Computed values

## BiSbSe₂Te, 2D form
HSE03 results
ionization energy: 5.83 eV

## zincite (ZnO), under uniaxial strain of +2% in the [1-100] direction, other dimensions fixed
SevenNet-l3i5 (machine-learned potential) results
lowest q = 0 optical phonon frequency ν_opt (minus sign if imaginary): 92.69 cm^-1

## CdInAlO₄ (space group R3m)
PBE results
bulk modulus: 147 GPa

## SnGeO₄ (space group P2₁/c), +1% biaxial strain parallel to (001)
HSE06@PBE results
theoretical smallest direct gap: 2.337 eV

## Ta₂VMn (space group P2/m)
vdW-DF-cx results
V/N: 14.9 Å3/atom

## Hf₃VAlSi₃ (space group Pm), uniaxial [010] strain of +3.6%
PBEsol results
average DOS within approximately ±0.2 eV of the Fermi level: 0.352 states/eV per atom
strain energy: 11.16 meV/atom
axial stress under uniaxial loading (tensile positive): 6.104 GPa

## Sn3SiO8 (space group R-3)
PBE results
V/N: 10.4 Å3/atom

## NaMgAs (space group P4/nmm), uniaxial [100] strain of -1.5%
PET-OMat-S+D3(BJ) (machine-learned potential) results
strain energy: 1.178 meV/atom
axial stress under uniaxial loading (tensile positive): -1.143 GPa

## gray selenium (Se), uniaxial [11-20] strain of +0.8%
PBE+D4 results
strain energy: 0.089 meV/atom
axial stress under uniaxial loading (tensile positive): 0.178 GPa

## TlI, sheet, +6% biaxial strain in its plane
r2SCAN+rVV10 results
conduction band minimum below the vacuum level: 2.51 eV

## ThCoGa₄ (space group Cmcm)
r2SCAN results
longest Ga bond length in the first coordination shell: 3.278 angstrom

## Ni₃Sn₂Bi₂ (space group C2/m), +1.5% biaxial strain parallel to (001)
PET-OMAD-S (machine-learned potential) results
strain energy: 2.983 meV/atom
mean in-plane normal stress in the tension-positive convention: 1.656 GPa

## Hg₃SSeTe (space group P3m1)
PBE results
V/N: 31.5 Å3/atom

## Ta2O5 (space group Cmmm), +1% uniaxial strain along [010]
PET-OMAD-S (machine-learned potential) results
remark: without LO-TO splitting
highest phonon wavenumber at q = 0 (without LO–TO splitting): 816 cm^-1

## SnNbMoSe6 (space group P3m1)
LDA results
average DOS within approximately ±0.2 eV of the Fermi level: 0.426 states/eV per atom

## L12 Ni₃Mn (space group Pm-3m)
PBEsol results
V/N: 10.8 Å3/atom
measured: volume 11.60 Å³/atom (diffraction)

## Sn₄Ge₉Si₃ (space group Cm), -3% biaxial strain parallel to (100)
TPSS results
V/N: 24.5 Å3/atom

## NaLiS2 (space group P3m1), -0.75% biaxial strain in the (0001) plane
WC results
theoretical electronic band gap: 1.05 eV

## In2SbBr (space group P-6m2)
rev-vdW-DF2 results
lattice parameter along the a axis: 4.532 angstrom
lattice constant c: 18.28 angstrom
theoretical density: 4.405 g/cm3
mean nearest-neighbour distance: 2.909 angstrom

## Na₃Cl₂Br (space group P-6m2), +3% biaxial strain parallel to (0001)
r2SCAN results
V/N: 24.6 Å3/atom

## Mg₃Cd (space group Pm-3m)
PBEsol results
average DOS within approximately ±0.2 eV of the Fermi level: 0.416 states/eV per atom
mean Fermi speed: 10.59 10⁵ m/s
VRH shear modulus G: 17.08 GPa
Young's modulus (Voigt–Reuss–Hill average): 45.27 GPa
stiffness matrix element C11: 57.53 GPa
stiffness matrix element C12: 36.00 GPa

## SnSi4C5 (space group I-4m2), +5.4% shear strain between [100] and [001]
r2SCAN results
conduction-band effective mass: 0.30 m0

## Ti₂PtPdSi₄ (space group Pm), -2.4% biaxial strain parallel to (100)
PBE results
V/N: 15.7 Å3/atom

## MnFeCo₆ (space group P4/mmm), +2.4% biaxial strain parallel to (100)
PET-OMat-S (machine-learned potential) results
remark: doubtful
V/N: 10.9 Å3/atom

## MnNiAl (space group P63/mmc), +2% uniaxial strain along [1-100]
PET-OMat-S (machine-learned potential) results
V/N: 12.6 Å3/atom

## Al2AsP (space group P3m1), +3% biaxial strain in the (10-10) plane
SevenNet-0 (machine-learned potential) results
V/N: 22.9 Å3/atom

## NbCo (space group Pm-3m), uniaxial [111] strain of +1%
PBEsol results
V/N: 14.0 Å3/atom

## LuAg2FeO4 (space group C2/m)
SevenNet-0 (machine-learned potential) results
bulk modulus: 117 GPa

## Ga3Te2S (space group P-3m1)
r2SCAN results
formation energy per atom: -0.24 eV/atom

## MnCdGa4 (space group I4/mcm)
PBE results
formation energy per atom: 0.06 eV/atom

## YAuAs₂ (space group P4/nmm)
SevenNet-0 (machine-learned potential) results
V/N: 20.7 Å3/atom

## Co3Pt2Ni3 (space group P-4m2), +2% biaxial strain in the (001) plane, other dimensions held
PBEsol results
net spin moment: 1.03 Bohr magnetons per atom